Calculated properties

Q: What does r2SCAN+rVV10 give for In2CuKSe4 (space group I-42m)?
A: The V/N is 29.0 Å3/atom.

Task: estimate the r2SCAN+rVV10 result for Al12O17 (space group Cmcm).
Answer: V/N 10.6 Å3/atom

Task: estimate the DFT-r2SCAN result for MnTbSi (space group P4/nmm).
Answer: V/N 19.4 Å3/atom
Measurements on it find a volume of 19.09 Å³/atom (diffraction).

Task: estimate the r2SCAN+U result for Mg16Cu3O19 (space group P1).
Answer: V/N 9.3 Å3/atom

Task: estimate the r2SCAN+rVV10 result for CoTlTe2 (space group P-3m1).
Answer: V/N 25.2 Å3/atom

Task: estimate the DFT-HSE06 result for CaMg2Al6O12 (space group P-6).
Answer: V/N 8.8 Å3/atom

Q: What does DFT-r2SCAN give for Ca3BN3 (space group P4/mmm)?
A: The V/N is 14.6 Å3/atom.
Experiment gives it a volume of 14.78 Å³/atom (diffraction).

Task: estimate the r2SCAN+rVV10 result for CdCs6Cl8 (space group Fm-3m).
Answer: V/N 41.6 Å3/atom